formula, symmetry, system, functional, calculated band-gap energy [eV], measured
Li2Tl2STe3, C2, +1% biaxial strain in the (001) plane, DD-r2SCANH+SOC, 1.36, -
Ga2O3, Pbcn, -1% biaxial strain parallel to (100), DD-r2SCANH, 5.50, Ga2O3 (phase not stated): band gap 4.8 eV (native surface oxide on Ga)
Al2LuSi2, P-3m1, -, DFT-r2SCAN, 0.00, -
H4S3SeSr2, Cm, -1% [001] uniaxial strain, HSE06+D3(BJ), 4.17, -
AuCa4, Pm-3m, -, DFT-HSE06, 0.00, -
IO6ScSn, P312, -, HISS, 3.31, -
tetragonal scheelite BiO4V, -, -2% biaxial strain parallel to (001), SG4, 2.07, -
ordered Sc0.5Al0.5N, P-4m2, external pressure of 3 GPa, B3LYP, 3.90, -
CaYCuSe3, Cmcm, -, DFT-HSE06, 1.87, -
half-Heusler GeIrTa, -, -, DFT (LDA), 0.95, "band gap 1.64 eV (cubic half-Heusler (LiAlSi-type), ceramic, 300 K, UV-vis diffuse reflectance)"
příbramite (CuSbSe2), -, -, DFT-PBEsol, 0.36, optical gap 1.05 eV
AlGaIn2P2Sb2, Cm, -, DFT-PBEsol, 0.27, -
SeTe2, R3m, -, evGW@r2SCAN, 0.74, -
AgLiPd2Zr2, Amm2, -, DFT-PBEsol, 0.00, -
AlGeTe, R-3m, -, r2SCAN0, 1.93, -
S, Cmme, at 1 GPa, rVV10, 0.58, S (Fddd) at ambient pressure: band gap 2.65 eV (298 K)